DFT results

Sc2Ti2O7 in C2/m (+0.75% biaxial strain parallel to (010)) was studied in r²SCAN, where its calculated smallest direct gap equals 4.328 eV.
Within LDA, Na5AgF6 in P2/m (+0.8% strain applied along the [100] axis) is found to have a calculated band gap of 2.11 eV.
Experimentally, LaS (Fm-3m) has a band gap of 0 eV (a metal, no gap). Within MS2, B1 lanthanum monosulphide is found to have a calculated band gap of 0.00 eV.
Measurements on SrGaSn (P63/mmc) find a = 4.552, c = 18.664 Å (diffraction). SrGaSn in P6_3/mmc was studied in r²SCAN, where its lattice constant a equals 4.562 Å, its lattice constant c equals 18.93 Å, its density equals 5.374 g/cm³ and its mean distance to the nearest neighbour equals 2.937 Å.
Within PBEsol, SnPb3Te4 in Pm-3m is found to have a density of 7.959 g/cm³, a mean distance to the nearest neighbour of 3.195 Å, a lattice constant a of 6.390 Å and a mean distance from the Te site to its 6 nearest neighbours of 3.195 Å.
ordered Si0.5Ge0.125Sn0.375 in R3m (+0.8% biaxial strain parallel to (0001)) was studied in PET-MAD-S 1.6 (machine-learned potential), where its volume equals 25.9 Å³ per atom.
Sc2CN in R-3m was studied in PET-OMat-S (machine-learned potential) (remark: without LO-TO splitting), where its highest zone-center phonon frequency equals 583 cm⁻¹.
Within PBEsol, Sc3AlN4 in R-3m is found to have a density of 4.317 g/cm³, a mean distance to the nearest neighbour of 2.176 Å, a lattice constant a of 3.100 Å, a lattice constant c of 30.21 Å and a mean distance from the Al site to its 6 nearest neighbours of 2.113 Å.
Experiment gives unstrained La3In (Pm-3m) a volume of 32.88 Å³/atom (diffraction). Within PBEsol, La3In in P6_3/mmc (-1.2% biaxial strain parallel to (10-10)) is found to have a volume of 30.4 Å³ per atom.
ordered Ta0.25Nb0.75N in P-6m2 (-0.75% strain applied along the [0001] axis) was studied in PBEsol, where its lattice constant a equals 5.871 Å, its lattice constant c equals 2.838 Å, its density equals 10.11 g/cm³, its mean distance to the nearest neighbour equals 2.201 Å, its shortest distance from N to its first shell of neighbours equals 2.195 Å and its longest distance from N to its first shell of neighbours equals 2.219 Å.
ordered W0.5Mo0.5S2 in P-6m2 (+1.5% biaxial strain in (0001), no Poisson relaxation) was studied in PBE, where its mean electron effective mass equals 0.65 electron masses.
Within PBE0@PBE, SnZr2N4 in Imma is found to have a calculated smallest direct gap of 3.359 eV.